A (11-20) film of HfAl (about 8 Å thick, with Mg for the outermost Al) was studied in DFT (PBE) (remark: doubtful), where its electronic DOS in a window of about ±0.2 eV centered on the Fermi energy equals 0.931 states/eV per atom.

Within vdW-DF, a sheet of W2S3Se (Pm) (2 layers) is found to have a cleavage energy of 0.31 J m-2.

Within PET-OMAD-S+D3(BJ) (machine-learned potential), a sheet of InGa2Se2S (Cm) (1 layer) is found to have a cleavage energy of 0.46 J m-2.

The point defect V_{O}× (next to 3 Ga and 1 Sc) in Ga₂Sc₂SiO₈ (C2/m) (39-atom simulation cell, with respect to the elemental phases) was studied in DFT (PBEsol), where its E_form equals 4.87 eV.

Within DFT (r2SCAN), the (0001) surface of WMo2 (P-3m1) (8.2 Å film) is found to have an electron work function of 4.13 eV.

A sheet of Mo5Se7Te3 (Cm) (1 layer) was studied in rev-vdW-DF2 (remark: doubtful), where its IP equals 5.53 eV.

cadmoselite (cadmium selenide) was studied in PET-OMAD-S (machine-learned potential), where its volume per atom equals 28.2 Å³ per atom. When it is measured, the volume is 28.05 Å³/atom (diffraction).

Within PET-MAD-S 1.6+D3(BJ) (machine-learned potential), Zn₃MgGe₂Si₂N₈ (P1) is found to have a bulk modulus B0 of 188 GPa.

A nanosheet of W₂Se₃S (Cm) (layer count 2) was studied in DFT (LDA) (remark: doubtful), where its IP equals 5.57 eV.

The point defect V_{S}× (site 1 of 3) in Zr₂S₃Se (P3m1) (24-atom simulation cell, with respect to the elemental phases) was studied in PBE+D3(BJ), where its E_form equals 2.08 eV.

Within DFT (PBEsol), ZrTi3Si8 (C222) is found to have an electronic DOS in a window of about ±0.4 eV centered on the Fermi energy of 0.355 states/eV per atom.

The (100) surface of Co6Pd (C2/m) (11.8 Å film) was studied in DFT (PBEsol), where its specific surface energy equals 2.94 J m-2.

AlNiCu(100) (I4mm) (7.4 Å slab) was studied in DFT (PBE), where its electron work function equals 4.37 eV.

NiPS₄ (C2/m) was studied in DFT (LDA), where its net magnetic moment μ equals 0.00 μB/atom.

WS3 (Pm-3m) was studied in DFT (r2SCAN), where its a equals 4.658 Å.

Within MACE-MPA-0 (machine-learned potential), Ni₂Ti₂GeSi (P2₁/m) is found to have a volume per atom of 13.7 Å³ per atom.

Within GFN1-xTB (tight binding), Sn₂CSi₉ (P3) is found to have a C44 of 34.58 GPa, a maximum zone-centre vibrational frequency of the computational cell of 587.2 cm^-1, a mixing energy relative to SnSi₃ and CSi₃ in the P3 structure of -34.88 meV/atom, a ν (Hill average) of 0.308, an aggregate compressional wave velocity VP of 6.851 km s⁻¹ and a transverse elastic wave velocity in the polycrystal of 3.605 km s⁻¹.

Within DFT (PBE), the (010) surface of SrGa2Al2 (Imm2) (6.7 Å film) is found to have an electron work function of 3.54 eV.

body-centered cubic tungsten(111) (14.6 Å slab) was studied in WC, where its electron work function equals 4.26 eV. Experimentally, it has a work function of 4.3 eV (single crystal, (111) face, thermionic emission).

The point defect Ga_{Zn} in ZnSiN₂ (zinc silicon nitride) (R3m) (biaxially strained by -1% in the ordered crystal's own (0001) plane, 1 out of 7) was studied in DFT (PBE), where its a equals 3.055 Å, its cell parameter along the c axis equals 15.72 Å, its average distance from the impurity site to the 4 nearest atoms equals 1.937 Å and its ΔV/V (per-atom volumes) equals -0.304 %.

Within MACE-MPA-0 (machine-learned potential), the point defect Se_{Mo}× (next to 3 Se and 3 Te) in Mo₂SeTe₃ (P3m1) (24-atom simulation cell, with respect to the elemental phases) (remark: doubtful: it includes the strain energy of another functional's geometry) is found to have an E_form of 3.95 eV.

Within DFT (r2SCAN), the (001) face of galena (lead sulfide) (6.0 Å slab) is found to have an IP of 4.66 eV. In experiments on PbS (Fm-3m), the ionisation energy is 5 eV (photoemission threshold).

CoTiZrSi₂ (I4̄m2) was studied in DFT (r2SCAN), where its electronic DOS in a window of about ±0.4 eV centered on the Fermi energy equals 0.590 states/eV per atom, its spin polarization P close to the Fermi level equals 36.84 % and its largest atomic spin magnetic moment equals 1.196 μB.

Within DFT (LDA), tetragonal tungsten disilicide(110) (I4/mmm) (4.5 Å slab) is found to have an electron work function of 4.62 eV. As measured, WSi2 (I4/mmm) has a work function of 4.7 eV (approximate mid-value of reported values).

Within DFT (PBEsol), WTaTi₂N₂ (P4mm) is found to have an a of 3.052 Å, a cell parameter along the c axis of 7.750 Å, a D_calc of 11.24 g/cm3, an avg. NN distance rNN of 2.143 Å and a shortest interatomic distance of 2.079 Å.

Within vdW-DF-cx, Ti₂ZrHfO₈ (Cm) is found to have a calculated width of the largest electronic gap close to EF of 2.756 eV and a calculated electronic gap between occupied and empty levels of 2.756 eV.

Fe4Co3Ni (P4/mmm) was studied in DFT (PBE), where its a equals 2.858 Å and its cell parameter along the c axis equals 11.27 Å.

Within DFT (PBEsol), the (11-20) surface of LiFeSSe (P3m1) (5.3 Å film) (remark: doubtful) is found to have an electronic DOS in a window of about ±0.2 eV centered on the Fermi energy of 1.264 states/eV per atom.

Within HSE03, Sc2Ge2S5 (P-3m1) is found to have a calculated bandgap of 1.24 eV.

AgCo(112̄0) (P6̄m2) (6.8 Å slab) was studied in PET-OMat-S (machine-learned potential), where its specific surface energy equals 0.95 J m-2.

Within DFT (PBE), SiCO₄ (P1) (remark: doubtful) is found to have a harmonic mean of the directional hole effective masses of 4.043 m₀.

Within DFT (PBEsol), Heusler compound Ru₂CrSi(110) (6.2 Å slab) (remark: not the ground state) is found to have an avg. NN distance rNN of 2.485 Å, a film thickness t from the outermost nuclear positions of 4.221 Å and a shortest interatomic distance of 2.436 Å.